Simulation summary

With PBE0@PBE, we obtain for AlGaO3 (R3) (in the InAlO3 lattice) a theoretical band gap of 4.9 eV. In experiments on AlGaO3 (alloy, R-3c), the band gap is 6.45 eV (film, XPS energy-loss onset).
With PBE, we obtain for Fe3Ni3Pt (R3m) ((0001)-plane biaxial strain: -1.2%) (remark: doubtful) an energy relative to the unstrained cell of 4.328 meV/atom.
With HSE06, we obtain for SnPb2S3 (Immm) (+4.5% biaxial strain in the (001) plane, other dimensions held) a theoretical band gap of 0.4 eV.
With LDA, we obtain for As5In8Sb3 (Pm) ((100)-plane biaxial strain: -1.5%) a theoretical band gap of 0.0 eV.
Calculations on AlGaN5Sc3 (Cm) with MS2 yield a mean electron effective mass of 0.39 electron masses.
Calculations on SbScSe2Te2 (P-6m2) with LDA+SOC yield a density of states within about 0.2 eV of the Fermi level of 0.621 states/eV per atom.
Calculations on AlMoTi (F-43m) with EAM (force field) (remark: without LO-TO splitting) yield a highest zone-center phonon frequency of 187 cm⁻¹.
With PBE, we obtain for Ge3N8Si3 (Imm2) a longest distance from Ge to its first shell of neighbours of 2.014 Å.
With PW91, we obtain for N2ScY (C2/m) (under uniaxial strain of -0.8% in the [100] direction) an energy relative to the unstrained cell of 0.858 meV/atom and a uniaxial stress, positive in tension of -2.592 GPa.
With PBE, we obtain for AlCd2NbS6 (R3) a lattice constant a of 6.388 Å, a lattice constant c of 18.36 Å, a density of 4.122 g/cm³, a mean distance to the nearest neighbour of 2.413 Å, a shortest distance from Al to its first shell of neighbours of 2.399 Å and a longest distance from Al to its first shell of neighbours of 2.479 Å.
Calculations on Cd6SeTe5 (Cmmm) with PET-MAD-S 1.6 (machine-learned potential) yield a formation energy of -0.4 eV per atom.
Calculations on CoDyEuGe2 (C2/m) with PBE+U (remark: 4f levels left out) yield a theoretical gap between filled and empty bands at the mesh's k-points, which can be wider than the band gap (0 if under 0.1 eV) of 0.00 eV.
With PW91, we obtain for delta-niobium mononitride a volume of 11 Å³ per atom. As measured, NbN (Fm-3m) has a volume of 10.52 Å³/atom (diffraction).
Calculations on BiI3-type iron(III) chloride with LDA yield a net magnetic moment of 0.0 μB per atom.
With PBEsol, we obtain for In6PAs5 (P3m1) (+2.4% biaxial strain in the (0001) plane) an energy relative to the unstrained cell of 10.70 meV/atom and a mean in-plane stress, positive in tension of 2.557 GPa.
Calculations on B2 PtTi with rSCAN yield a density of states within about 0.2 eV of the Fermi level of 1.308 states/eV per atom and a mean Fermi velocity of 4.101 10⁵ m/s.
With PBE, we obtain for Fe2ZrSi2 (I4/mmm) a volume of 14 Å³ per atom.
With PBEsol, we obtain for Cu3Au-type Au3Pd a density of states within about 0.2 eV of the Fermi level of 0.351 states/eV per atom and a mean Fermi velocity of 9.076 10⁵ m/s.
Calculations on CoCu2F14Zr2 (C2/m) with PBE+U yield a volume of 14 Å³ per atom.
Calculations on Ge5Si3 (P3m1) (-1% uniaxial strain along [11-20]) with PBE yield a lattice constant a of 3.985 Å, a lattice constant c of 13.09 Å, a density of 4.153 g/cm³, a mean distance to the nearest neighbour of 2.416 Å, a shortest distance from Si to its first shell of neighbours of 2.358 Å and a longest distance from Si to its first shell of neighbours of 2.449 Å.
Calculations on GaIn2N4Sc (C2/m) with r²SCAN (remark: doubtful) yield a hole mass (harmonic mean over directions) of 0.702 m_e.
With PBE, we obtain for Al3GaS6 (R3) (under uniaxial strain of +0.75% in the [0001] direction) a volume of 18 Å³ per atom.
With PET-MAD-S 1.6 (machine-learned potential), we obtain for CaCu5 (F-43m) a volume of 14 Å³ per atom.
Calculations on LiMn2O3 (C2/c) ((100)-plane biaxial strain: +2%) with PBEsol (remark: not the ground state) yield a longest distance from Li to its first shell of neighbours of 2.175 Å and a strain normal to the (100) plane of -1.783 %.
Calculations on AsPSiZn (R3m) with vdW-DF-cx yield a density of states at the Fermi level of 0.266 states/eV per atom and a mean Fermi velocity of 4.372 10⁵ m/s.
With LDA, we obtain for NaBaCeAsO6 (F-43m) (remark: doubtful: it includes the strain energy of another functional's geometry) a formation energy of -2.7 eV per atom.
Calculations on AlNO4 (P3121) (shear strain of +1.5% between the [0001] and [1-100] directions) with r²SCAN yield a theoretical smallest direct gap of 6.481 eV.
Calculations on AlN2Sc (R-3m) with r²SCAN yield a lowest optical phonon at the zone centre (negative if imaginary) of 171.5 cm⁻¹.
Calculations on hcp iridium (P63/mmc) (pressure: 5 GPa) with GFN1-xTB (tight binding) yield a lowest optical phonon at the zone centre (negative if imaginary) of 69.84 cm⁻¹.
Calculations on InN2Sc (P4/mmm) with r²SCAN yield a theoretical band gap of 1.1 eV.
Calculations on GeSi3 (P-4m2) (-1% biaxial strain in the (100) plane) with PBE yield a lowest optical phonon at the zone centre (negative if imaginary) of 118.6 cm⁻¹.
With PBEsol, we obtain for ClF2Fe2N (Pmmm) (remark: not the ground state) a density of 4.724 g/cm³, a mean distance to the nearest neighbour of 1.983 Å, a lattice constant a of 2.921 Å, a lattice constant b of 3.805 Å, a lattice constant c of 6.300 Å and a mean distance from the Fe site to its 4 nearest neighbours of 1.892 Å.